First-principles data

When rock-salt KCl is calculated with SevenNet-l3i5 (machine-learned potential), the V/N is 32.6 Å^3/atom. Experimentally, it has a volume of 30.94 Å³/atom (diffraction).
We ran r²SCAN on Se3 Ta2 (P21/m, #11) and found that its V/N is 20.4 Å^3/atom.
We ran PET-OMat-S (machine-learned potential) on B4NP2As (Amm2) (at 8 GPa) and found that its V/N is 10.4 Å^3/atom.
We ran revPBE on InAlO3 (Pm-3m) (at 6 GPa) and found that its V/N is 10.1 Å^3/atom.
We ran SevenNet-0+D3(BJ) (machine-learned potential) on Cd3 S3 Se1 Zn1 (P1, #1) and found that its V/N is 24.5 Å^3/atom.
We ran MACE-MPA-0 (machine-learned potential) on tetragonal PbTiO3 (P4mm, #99) (+1.5% uniaxial strain along [110]) and found that its V/N is 14.5 Å^3/atom. In the lab, unstrained PbTiO3 (P4mm) shows a volume of 12.68 Å³/atom (298 K, diffraction).
When Hf1 O8 Sn3 (Cmmm, #65) is calculated with PBE, the V/N is 12.7 Å^3/atom.
When Ag2 Cu1 Sn1 (Pmm2, #25) is calculated with PET-OMat-S (machine-learned potential), the V/N is 17.9 Å^3/atom.
We ran r²SCAN on Nb1 S5 Ta1 (I4mm, #107) and found that its V/N is 34.1 Å^3/atom.
We ran PBE on Au1 Cu1 Sn2 (Imm2, #44) (-1.5% biaxial strain in the (100) plane) and found that its V/N is 21.3 Å^3/atom.
When Al1 As1 Ga3 In4 N7 (Pm, #6) is calculated with GFN1-xTB (tight binding), the V/N is 15.8 Å^3/atom.
We ran PBEsol on Fe1 O3 Zr1 (R-3, #148) (remark: not the ground state) and found that its V/N is 11.5 Å^3/atom.
When Cd1 Mg1 Te2 (I-42d, #122) is calculated with r2SCAN+rVV10, the V/N is 34.0 Å^3/atom.
We ran PBE on Al1 As1 In2 P2 (I-4m2, #119) and found that its V/N is 25.3 Å^3/atom.
We ran PBE on Cd4 S1 Se1 Te2 (C2/m, #12) and found that its V/N is 25.2 Å^3/atom.
We ran LDA on Cd3S2Te (P3m1) and found that its V/N is 26.4 Å^3/atom.